1. As7Ga2In5 (I-4m2): B1WC computed lowest direct bandgap 0.345 eV
2. Cl5Fr2Li3 (C2/m): DFT (PBEsol) (remark: without LO-TO splitting) maximum zone-center phonon frequency (no LO-TO splitting) 384 1/cm
3. F6GaLiTl2 (P-3m1): HISS computed lowest direct bandgap 6.535 eV
4. Ba2IrZnN (P4/mmm), -1% uniaxial strain along [110]: rev-vdW-DF2 computed energy gap 0.0 eV
5. FeGe (Pm-3m): PET-OMat-S (machine-learned potential) cell volume per atom 12 Å3/atom; vs experimental value: FeGe (P213): volume = 12.89 Å³/atom (diffraction)
6. Cs3AuCl2 (I4/mmm): rev-vdW-DF2 computed energy gap 2.6 eV
7. Fe3Zn (R-3m): hybrid DFT (HSE06) cell volume per atom 13 Å3/atom
8. CoNiCuAl3 (P3m1), -0.8% biaxial strain in the (11-20) plane: DFT (PBEsol) density of states within about 0.2 eV of the Fermi energy 0.420 states/eV per atom, free-carrier plasma energy averaged over all directions 5.041 eV, directionally averaged resistivity–mean free path product 11.26 10⁻¹⁶ Ω m², total energy per atom referenced to zero strain 1.630 meV/atom, mean biaxial stress (tension positive) -2.758 GPa
9. stannite Ag2S4SnZn: DFT-LDA (remark: without LO-TO splitting) maximum zone-center phonon frequency (no LO-TO splitting) 332 1/cm
10. Co2PbGe2 (P-3m1): SevenNet-l3i5 (machine-learned potential) cell volume per atom 17 Å3/atom
11. Al2BiSb (I-42d): r²SCAN+rVV10 formation energy from the elements -0.1 eV/atom
12. Pb4S3Se3Te2 (P3m1): r²SCAN+rVV10 (remark: without LO-TO splitting) maximum zone-center phonon frequency (no LO-TO splitting) 262 1/cm
13. O6SrTa2 (C2/m): RS-DDH computed energy gap 6.7 eV; vs experimental value: O6SrTa2 (orthorhombic, Pnma): band gap = 4.4 eV
14. antiperovskite Mn3InN (Pm-3m): hybrid DFT (HSE06) minimum optical phonon frequency ω_min at the Γ point (imaginary modes negative) 135.3 1/cm
15. Si2CSn (Fmm2): BEEF-vdW arithmetic mean of the Voigt and Reuss shear moduli 55.09 GPa, Young's modulus (Voigt–Reuss–Hill average) 137.4 GPa, ν_VRH 0.247, polycrystalline P-wave velocity 6.352 km/s, transverse wave speed c_T in a polycrystalline solid 3.683 km/s, Debye temperature from elastic constants 455.2 K
16. AgAuSe2Sr2Te4Y2 (Amm2): DFT (r2SCAN) computed lowest direct bandgap 1.375 eV
17. Ba2TlO3Br (P4/nmm): MACE-MPA-0+D3(BJ) (machine-learned potential) (remark: without LO-TO splitting) maximum zone-center phonon frequency (no LO-TO splitting) 478 1/cm
18. HfN2Sr (P4/nmm): DFT (PBEsol) minimum optical phonon frequency ω_min at the Γ point (imaginary modes negative) 73.08 1/cm, average high-frequency dielectric constant 6.840, static refractive index n(0) averaged over directions 2.615
19. CuPt2Zr (I4/mmm): PET-OMAD-S (machine-learned potential) K_0 195 GPa
20. Al2KNaPo3Te (C2): DFT (PBEsol) m_e* 0.27 mₑ
21. Bi2In2S5 (P-3m1), constrained to the In2Bi2Se5 lattice: SCAN+rVV10 density of states within about 0.2 eV of the Fermi energy 0.258 states/eV per atom
22. HfPd2Zr3 (P4mm): hybrid DFT (HSE06) density of states within about 0.2 eV of the Fermi energy 0.524 states/eV per atom, arithmetic mean of the Voigt and Reuss shear moduli 52.30 GPa, Young's modulus (Voigt–Reuss–Hill average) 138.5 GPa, elastic constant C11 223.7 GPa, elastic constant C12 77.91 GPa, elastic constant C13 110.0 GPa
23. BeCd3S2Te2 (R3m): DFT (r2SCAN) crystal density 5.130 g/cm3, average nearest-neighbor distance 2.483 Å, lattice parameter a 4.228 Å, unit-cell edge length c 41.75 Å, d_avg (Be site to first-shell neighbours) 2.069 Å
24. C4CaN4PbS4 (C2): DFT (PBEsol) (remark: doubtful) hole eff. mass (directional harmonic avg.) 1.047 mₑ
25. TaTiW2 (F-43m): PET-OMAD-S (machine-learned potential) (remark: without LO-TO splitting) maximum zone-center phonon frequency (no LO-TO splitting) 260 1/cm
26. Mo2Si2TiZr (P4mm): hybrid DFT (HSE06) density of states within about 0.2 eV of the Fermi energy 0.500 states/eV per atom
27. BeSeTeZn (Pmm2), uniaxial strain ∥ [001]: +1%: DFT (PBEsol) total energy per atom referenced to zero strain 0.371 meV/atom, uniaxial stress (tension positive) 0.638 GPa
28. Al5As3GaP3 (Pmm2): DFT (PBEsol) hole eff. mass (directional harmonic avg.) 0.334 mₑ, arithmetic mean of the Voigt and Reuss shear moduli 43.32 GPa, Young's modulus (Voigt–Reuss–Hill average) 109.9 GPa, ν_VRH 0.268, calculated Vickers hardness (empirical relation) 6.541 GPa
29. AgGaZr (Amm2): SevenNet-l3i5 (machine-learned potential) cell volume per atom 19 Å3/atom
30. Hg2PbS4Zn (I-42m): DFT (PBEsol) hole eff. mass (directional harmonic avg.) 0.692 mₑ, arithmetic mean of the Voigt and Reuss shear moduli 7.94 GPa, Young's modulus (Voigt–Reuss–Hill average) 22.75 GPa, elastic constant C11 74.46 GPa, elastic constant C12 55.95 GPa
31. C5PbSi4 (I-4m2): DFT (r2SCAN) (remark: without LO-TO splitting) maximum zone-center phonon frequency (no LO-TO splitting) 873 1/cm
32. CrPt10W (I4/mmm): MACE-MPA-0 (machine-learned potential) formation energy from the elements -0.1 eV/atom